First-principles data

Q: What does DD-r²SCANH give for YHSeS in Pm, No. 6?
A: The calculated energy gap is 3.58 eV.

Task: estimate the MS-PBEl result for Be2Hg2STe3 in Pmm2.
Answer: formation energy -0.28 eV per atom

Experiment gives CaSnO3 (Pm-3m) a = 3.8 Å (diffraction). Experiment gives CaSnO3 (perovskite type, Pnma) a density of 5.572 g/cm³ (X-ray cell volume).
Q: What does r2SCAN give for cubic perovskite CaSnO<sub>3</sub> in Pm-3m, No. 221?
A: The volumetric mass density is 5.300 g/cm3, the mean nearest-neighbour distance is 2.175 Å, the unit-cell edge length a is 4.016 Å and the Sn-site bond length averaged over the 6 nearest neighbours is 2.008 Å.

Q: What does r2SCAN give for LaFeGa5 in P4/mmm (on the lattice of ScFeGa5)?
A: The min. optical phonon freq. at Γ (imag. as negative) is 80.22 cm⁻¹.

Q: What does LDA give for Ga4N3P in Cm?
A: The formation energy is -0.49 eV per atom.

Q: What does HSE06 give for Mg<sub>2</sub>TaPt<sub>3</sub> in P4/mmm, No. 123 (remark: without LO-TO splitting)?
A: The highest optical phonon frequency at Γ is 295 cm⁻¹.

Task: estimate the r2SCAN result for Sc<sub>6</sub>SiGe<sub>2</sub>Se<sub>3</sub> in C2/m, No. 12.
Answer: N(E) within ~0.4 eV of E<sub>F</sub> 0.214 states/eV per atom, highest Γ-point phonon frequency of the simulation cell 326.9 cm⁻¹ and formation energy referenced to the R-3m phases of Sc<sub>2</sub>GeSe and Sc<sub>2</sub>SiSe 0.007 meV per atom

Q: What does r2SCAN give for ScInBiO<sub>2</sub> in I4mm, No. 107 (-1.2% (001) biaxial strain)?
A: The V/N is 18.0 A^3/atom.

Q: What does HSE06 give for Sr<sub>8</sub>Co<sub>3</sub>Ru in Pm-3m, No. 221?
A: The N(E) within ~0.4 eV of E<sub>F</sub> is 0.480 states/eV per atom, the spin polarisation near the Fermi level is -3.15 % and the largest atomic spin magnetic moment is 2.101 μ_B.

Q: What does r²SCAN+D3(BJ) give for Sc2SiGeSe6 in R3?
A: The volumetric mass density is 4.508 g/cm3, the mean nearest-neighbour distance is 2.395 Å, the unit-cell edge length a is 6.525 Å, the lattice parameter c is 19.91 Å, the average distance between Si and its 4 nearest neighbours is 2.280 Å and the average distance between Ge and its 4 nearest neighbours is 2.351 Å.

Task: estimate the r2SCAN result for In<sub>2</sub>AlGaB<sub>2</sub>As<sub>6</sub> in P1, No. 1.
Answer: formation energy -0.19 eV per atom

Q: What does PET-OMAD-S (machine-learned potential) give for NiPt<sub>2</sub>Te<sub>6</sub> in R-3, No. 148?
A: The bulk modulus B is 68 GPa.

Q: What does HSE06 give for AlGaTe3 in Cc (+2% biaxial strain in the (100) plane, other dimensions held) (remark: without LO-TO splitting)?
A: The highest optical phonon frequency at Γ is 337 cm⁻¹.

Task: estimate the r2SCAN result for CoTe in P6<sub>3</sub>/mmc, No. 194 (in the CrTe lattice).
Answer: min. optical phonon freq. at Γ (imag. as negative) -85.64 cm⁻¹

Q: What does PBEsol+DMFT give for Ti<sub>2</sub>GeAsTe<sub>2</sub> in P-4m2, No. 115?
A: The long-time d-shell moment in the paramagnet (maximum over sites) is 0.115 μ_B, the largest instantaneous d-electron local moment is 1.613 μ_B and the m*/m<sub>band</sub> is 1.155.

Task: estimate the SevenNet-0 (machine-learned potential) result for PdCu<sub>2</sub>Sn<sub>4</sub> in R-3m, No. 166.
Answer: min. optical phonon freq. at Γ (imag. as negative) 53.15 cm⁻¹

Task: estimate the rigid-ion Morse (force field) result for CaAl<sub>2</sub>TiO<sub>6</sub> in R-3, No. 148.
Answer: polycrystalline shear modulus in the Voigt-Reuss-Hill approximation 62.12 GPa, VRH Young's modulus 160.6 GPa, C11 317.9 GPa, C12 129.4 GPa, C13 70.23 GPa and C33 129.4 GPa

Q: What does LDA give for CsKScBiSe<sub>4</sub> in P2/m, No. 10?
A: The V/N is 28.1 A^3/atom.

Q: What does RPA@r²SCAN give for Sr<sub>2</sub>AuAs in R-3m, No. 166?
A: The ΔE relative to Fm-3m is 57.78 meV per atom.

Q: What does HSE06 give for GeC in P4<sub>2</sub>/mnm, No. 136 (in the SiC lattice) (remark: without LO-TO splitting)?
A: The highest optical phonon frequency at Γ is 998 cm⁻¹.

Task: estimate the BEEF-vdW result for CsSnFBr<sub>2</sub> in P2<sub>1</sub>/m, No. 11.
Answer: calculated energy gap 2.80 eV

Q: What does r²SCAN+D3(BJ)-ATM give for AlGa<sub>2</sub>NAs<sub>2</sub> in Imm2, No. 44 (+2.25% axial strain in the [100] direction)?
A: The V/N is 18.0 A^3/atom.

Q: What does PET-OMAD-S (machine-learned potential) give for ordered PbSi<sub>1.5</sub>Ge<sub>1.5</sub> in Cm, No. 8?
A: The bulk modulus B is 55 GPa.

Q: What does r2SCAN give for LaYTa<sub>2</sub>O<sub>8</sub> in P2, No. 3 (+1.2% (001) biaxial strain)?
A: The static relative permittivity is 19.1.